Formula, Space group, System, Theory, Remark, Result, experiment
Pt, Fm-3m, -, r2SCAN, "run without spin, though r2SCAN would give the crystal moments", a-axis lattice constant 3.944 Å, a = 3.92 Å (fcc)
zinc-blende indium phosphide, F-43m, Pd substituting for In (Pd(In)), HSE06, -, emission FWHM at 300 K for electron capture in charge state 0 0.22 eV, -
"reaction of MoCl4 gas with 2 HCOOH gas to form solid molybdenum, 2 CO2(g) and 4 HCl(g)", -, -, optB88-vdW//rev-vdW-DF2, "this method missed its lab check, putting depositions too far uphill", "reaction energy (electronic) 0.73 eV; Δ_rG at 200 °C, p_i = 1 bar for every gas -1.27 eV; Δ_rG at 300 °C, p_i = 1 bar for every gas -1.61 eV; Δ_rG at 400 °C, p_i = 1 bar for every gas -1.95 eV", -
MeOH adsorbed on bare bixbyite In2O3(111), -, "coverage 0.56 per nm², intact", r²SCAN+rVV10, -, E_ad (negative values indicate attraction to the surface) -1.12 eV, -